Calculated properties

We ran DFT-HSE06 on Ag<sub>2</sub>CoSnS<sub>4</sub> (space group No. 121) (-1.6% biaxial strain in the (100) plane) and found that its net magnetic moment μ is 0.00 Bohr magnetons per atom.
We ran DFT-PBEsol on ZrCoSi<sub>2</sub> (space group No. 166) and found that its Debye temperature derived from elastic moduli is 553.9 K.
We ran DFT-r2SCAN on orthorhombic ruthenium diboride and found that its lattice parameter a is 2.868 Å, its unit cell dimension b is 4.642 Å, its cell parameter along the c axis is 4.039 Å, its density ρ is 7.577 g/cc, its average nearest-neighbor distance is 1.931 Å and its d<sub>min</sub>(B–first shell) is 1.819 Å. In experiments on it, a = 2.866 Å (powder XRD, on the paper's own axes) and the density is 7.567 g/cm³ (X-ray).
When Mo3S5Se (space group R3) is calculated with r2SCAN+rVV10, the lowest Γ-point phonon frequency excluding acoustic modes (imaginary reported as negative) is 76.55 cm^-1.
When Mn2BiS (space group C2/m) is calculated with DFT-HSE06, the average volume per atom is 21.5 Å3/atom.
We ran PET-OMAD-S (machine-learned potential) on CuCdGaS<sub>3</sub> (space group No. 8) (-1.5% biaxial strain in the (001) plane) and found that its E<sub>strain</sub> is 2.547 meV per atom and its mean in-plane stress (negative in compression) is -1.363 GPa.
We ran DFT-PBEsol on K<sub>2</sub>HfTeO<sub>6</sub> (space group No. 225) (+1.2% uniaxial strain along [001]) and found that its average volume per atom is 13.0 Å3/atom.
We ran DFT-r2SCAN on AgAl<sub>7</sub> (space group No. 225) and found that its lattice parameter a is 8.020 Å, its density ρ is 3.820 g/cc and its average nearest-neighbor distance is 2.836 Å.